{"compound": "BaLaPSe", "space_group": "R3m", "method": "MACE-MPA-0+D3(BJ) (machine-learned potential)", "lowest zone-center optical phonon frequency (negative if imaginary) [cm^-1]": 80.65}
{"compound": "rhombohedral lanthanum ferrite", "space_group": "R3̄c", "system": "uniaxial strain ∥ [112̄0]: -1%", "method": "SevenNet-0 (machine-learned potential)", "remark": "doubtful", "volume per atom [Å³ per atom]": 12.5, "measured": "unstrained LaFeO3 (Pnma): volume = 12.10 Å³/atom (50 K, diffraction)"}
{"compound": "Ba₃Cu₆SiGe₂", "space_group": "C2/m", "system": "ε_biax = +1.5% in the (001) plane", "method": "DFT-HSE06", "calculated band gap [eV]": 0.00}
{"compound": "MnBiNO", "space_group": "P4/nmm", "system": "at 12 GPa", "method": "rSCAN", "calculated band gap [eV]": 0.00}